First-principles data

Within LDA, a magnesium-for-lithium substitution in NiCu2Li (P4/mmm) (on 1 of 8 sublattice sites) is found to have a lattice constant a of 3.505 Å, a lattice constant c of 3.481 Å, a mean distance from the doped site to its 12 nearest neighbours of 2.515 Å and a change in volume per atom of 1.520 %.
A gallium-for-germanium substitution (next to 5 Ge and 5 W) in WGeSi (Amm2) (on 1 of 8 sublattice sites) was studied in PBEsol, where its lattice constant a equals 3.248 Å, its lattice constant b equals 6.508 Å, its lattice constant c equals 16.04 Å, its mean distance from the doped site to its 10 nearest neighbours equals 2.696 Å and its change in volume per atom equals -0.078 %.
In substituting for Hf (4-fold site) in Hf3N4 (I41/amd) (1 in 12) was studied in PBEsol, where its lattice constant a equals 6.367 Å, its lattice constant c equals 9.015 Å, its mean distance from the doped site to its 4 nearest neighbours equals 2.146 Å and its change in volume per atom equals 0.789 %.
Within r²SCAN, V substituting for Ti (site 1 of 2) in HfZrTi2O8 (Cm) (1 in 6) is found to have a lattice constant a of 10.84 Å, a lattice constant b of 3.901 Å, a lattice constant c of 7.739 Å, a mean distance from the doped site to its 6 nearest neighbours of 1.947 Å and a change in volume per atom of -0.302 %.
Within r²SCAN+rVV10, GeIn2Te4 (R3m) is found to have a lattice constant a of 4.207 Å and a lattice constant c of 40.98 Å.
Within r²SCAN, a silicon-for-boron substitution (site 1 of 4) in AlBN2 (P3m1) (with 8.33% silicon) is found to have a lattice constant a of 2.865 Å, a lattice constant c of 18.71 Å, a mean distance from the doped site to its 4 nearest neighbours of 1.829 Å and a change in volume per atom of 1.885 %.
Within PBE, Li4Zn4AsP3 (P-43m) is found to have a lattice constant a of 5.802 Å.
Within PBEsol, Sc2GaN3 (I4/mmm) is found to have a lattice constant a of 3.121 Å, a lattice constant c of 13.14 Å, a density of 5.233 g/cm³, a mean distance to the nearest neighbour of 2.151 Å and a shortest distance between two atoms of 2.146 Å.
Within PBE, an antimony-for-silicon substitution in Be2SiGeAs4 (I-4) (on 1 of 5 sublattice sites) is found to have a lattice constant a of 5.441 Å, a lattice constant c of 10.93 Å, a mean distance from the doped site to its 4 nearest neighbours of 2.672 Å and a change in volume per atom of 1.945 %.
When LiAlO2 (P41212) is measured, a = 5.169, c = 6.268 Å. Within PBEsol, tetragonal gamma-lithium aluminate is found to have a lattice constant a of 5.174 Å and a lattice constant c of 6.264 Å.
CoNiTe2 (P-3m1) was studied in PBE, where its lattice constant a equals 3.997 Å and its lattice constant c equals 5.295 Å.
W3MoS8 (Pmm2) was studied in PBE+D3(BJ), where its lattice constant a equals 3.152 Å, its lattice constant b equals 12.12 Å and its lattice constant c equals 5.460 Å.
Sc substituting for Mo (next to 6 Se) in Mo2SSe3 (P3m1) (1 in 8) was studied in PBE+D3(BJ), where its lattice constant a equals 3.281 Å, its lattice constant c equals 12.48 Å, its mean distance from the doped site to its 6 nearest neighbours equals 2.591 Å and its change in volume per atom equals 1.611 %.
Within PBEsol, Sb substituting for Ge in thortveitite-type In2Ge2O7 (C2/m) (1 in 6) is found to have a lattice constant a of 6.599 Å, a lattice constant b of 8.957 Å, a lattice constant c of 5.038 Å, a mean distance from the doped site to its 4 nearest neighbours of 1.933 Å and a change in volume per atom of 2.467 %.
K2O6BrCl (R3m) was studied in r²SCAN, where its lattice constant a equals 5.864 Å and its lattice constant c equals 16.77 Å.
ZrTaS2Se2 (Pm) was studied in r²SCAN+D3(BJ), where its lattice constant a equals 6.048 Å, its lattice constant b equals 3.552 Å, its lattice constant c equals 6.191 Å, its density equals 6.170 g/cm³, its mean distance to the nearest neighbour equals 2.528 Å and its β of the conventional cell equals 90.31 °.
A tellurium-for-selenium substitution (next to 3 Nb) in NbMoSe4 (P-6m2) (on 1 of 16 sublattice sites) was studied in PBE+D3(BJ), where its lattice constant a equals 3.355 Å, its lattice constant c equals 12.76 Å, its mean distance from the doped site to its 3 nearest neighbours equals 2.769 Å and its change in volume per atom equals 1.552 %.
A titanium-for-aluminum substitution in InAlO3 (R32) (on 1 of 8 sublattice sites) was studied in PBE, where its lattice constant a equals 5.273 Å, its lattice constant c equals 13.83 Å, its mean distance from the doped site to its 6 nearest neighbours equals 2.039 Å and its change in volume per atom equals 1.731 %.
When ScAlO3 (perovskite, Pnma) is measured, the density is 4.28 g/cm³. ScAlO3 (R3c) was studied in PBE, where its lattice constant a equals 5.106 Å, its lattice constant c equals 13.34 Å, its density equals 3.969 g/cm³, its mean distance to the nearest neighbour equals 1.927 Å and its shortest distance between two atoms equals 1.891 Å.
Within r²SCAN, Pb4SnS2Te3 (R-3m) is found to have a lattice constant a of 4.441 Å, a lattice constant c of 54.26 Å, a density of 7.495 g/cm³, a mean distance to the nearest neighbour of 3.116 Å and a shortest distance between two atoms of 2.984 Å.
Within PBEsol, Zr2VN3 (P-3m1) (remark: doubtful) is found to have a lattice constant a of 3.134 Å and a lattice constant c of 7.532 Å.
Within PBE, FeIr2Ni4Ge (Pmmm) (under -0.5% of biaxial strain in the (100) plane (on the ordered crystal's own axes)) is found to have a lattice constant a of 3.743 Å, a lattice constant b of 5.112 Å and a lattice constant c of 5.157 Å.
A scandium-for-niobium substitution in NbWTe4 (P-6m2) (on 1 of 4 sublattice sites) was studied in rev-vdW-DF2, where its lattice constant a equals 3.621 Å, its lattice constant c equals 14.00 Å, its mean distance from the doped site to its 6 nearest neighbours equals 2.861 Å and its change in volume per atom equals 1.857 %.
Within r²SCAN+D3(BJ), a tin-for-indium substitution (site 1 of 2) in gamma-indium monoselenide (R3m) (on 1 of 14 sublattice sites) is found to have a lattice constant a of 4.036 Å, a lattice constant c of 25.29 Å, a mean distance from the doped site to its 4 nearest neighbours of 2.767 Å and a change in volume per atom of 0.212 %.
A bismuth-for-tellurium substitution (site 1 of 2) in Hg5STe4 (Imm2) (with 25% bismuth) was studied in PBEsol, where its lattice constant a equals 4.430 Å, its lattice constant b equals 22.73 Å, its lattice constant c equals 6.533 Å, its mean distance from the doped site to its 4 nearest neighbours equals 2.843 Å and its change in volume per atom equals 0.910 %.
A boron-for-carbon substitution (site 2 of 3) in Zr8C3N5 (Cm) (on 1 of 9 sublattice sites) was studied in PBEsol, where its lattice constant a equals 10.80 Å, its lattice constant b equals 3.258 Å, its lattice constant c equals 11.27 Å, its mean distance from the doped site to its 6 nearest neighbours equals 2.330 Å and its change in volume per atom equals 0.459 %.
Sn substituting for Ga in GaAl4N5 (R3m) (1 in 4) was studied in PBEsol, where its lattice constant a equals 3.130 Å, its lattice constant c equals 38.44 Å, its mean distance from the doped site to its 4 nearest neighbours equals 2.068 Å and its change in volume per atom equals 1.995 %.
In2PAs (P-4m2) was studied in PBEsol, where its lattice constant a equals 4.231 Å and its lattice constant c equals 5.970 Å.
An indium-for-magnesium substitution in MgZnO2 (Pmc21) (on 1 of 8 sublattice sites) was studied in PBEsol, where its lattice constant a equals 3.296 Å, its lattice constant b equals 5.655 Å, its lattice constant c equals 5.225 Å, its mean distance from the doped site to its 4 nearest neighbours equals 2.106 Å and its change in volume per atom equals 2.712 %.
Li2CoNiO4 (Imma) was studied in PBEsol, where its lattice constant a equals 5.606 Å, its lattice constant b equals 5.634 Å and its lattice constant c equals 8.189 Å.
Within PBEsol, a nitrogen-for-carbon substitution (site 3 of 6) in SnSi5C6 (P3m1) (with 16.7% nitrogen) is found to have a lattice constant a of 3.168 Å, a lattice constant c of 15.34 Å, a mean distance from the doped site to its 4 nearest neighbours of 1.890 Å and a change in volume per atom of -1.012 %.
Experiment gives CsPbF3 (Pm-3m) a = 4.81 Å (perovskite, high-temperature form) and a density of 6 g/cm³. Within r²SCAN, cubic CsPbF3 (Pm-3m) is found to have a lattice constant a of 4.832 Å, a density of 5.844 g/cm³, a mean distance to the nearest neighbour of 2.616 Å and a mean distance from Pb to its 6 nearest neighbours of 2.416 Å.